Computed values

Calculations on GaFeCo₂ in #225 with hybrid DFT (HSE06) yield a calculated band gap of 0.00 eV. Experimentally, GaFeCo2 (Fm-3m) has a band gap of 0 eV (metallic, no gap).
Calculations on Li7Al in P-1 with DFT-LDA yield a calculated band gap of 0.00 eV.
With TPSSh, we obtain for Bi₃SbSeTe₅ in #160 (at 0.5 GPa) a calculated band gap of 0.72 eV.
Calculations on AlMnSc₂O₆ in #146 with DFT (r2SCAN) (remark: doubtful) yield a calculated band gap of 0.00 eV.
Calculations on Mg2ScAs2 in P-3m1 (-2% biaxial strain in the (10-10) plane) with rVV10 yield a calculated band gap of 0.00 eV.
Calculations on La₂SiO₅ (lanthanum oxyorthosilicate) in #15 (-3% biaxial strain in the (001) plane) with HSE12s yield a calculated band gap of 5.84 eV. As measured, La2SiO5 (P21/c) has an optical gap of 4.94 eV (undoped, indirect-allowed Tauc plot, diffuse reflectance).
With hybrid DFT (HSE06), we obtain for CaSn2Te3 in P-3m1 (+2% biaxial strain in the (0001) plane, other dimensions held) a calculated band gap of 1.01 eV.
Calculations on Ga4AlAs2Sb3 in Imm2 (+2% biaxial strain in the (100) plane, other dimensions held) with hybrid DFT (HSE06) yield a calculated band gap of 0.53 eV.